crystal	symmetry	theory	remark	result	lab value
NaMnP	P4/nmm	DFT (PBE)	-	largest atomic moment 3.07 μB; magnetisation 0.00 T; lead of parallel spins over the best other order -142 meV per magnetic atom	ordered moment = 3.63 μB (for Mn, at 15 K, by neutron diffraction)
Ce1 Fe8 Si4	I4/mmm	DFT (r2SCAN)	-	largest atomic moment 2.69 μB; magnetisation 1.27 T; size of the spin polarisation at Fermi level 54 %	-
Gd1 Na1 O6 Ti2	Pmn2₁	r2SCAN+U	the magnetic order is undecided	largest atomic moment 6.87 μB; magnetisation 0.73 T; lead of parallel spins over the best other order 0.0 meV per magnetic atom	-
CoOsBe$_4$	Imm2	DFT (r2SCAN)	-	largest atomic moment 1.02 μB; size of the spin polarisation at Fermi level 7 %	-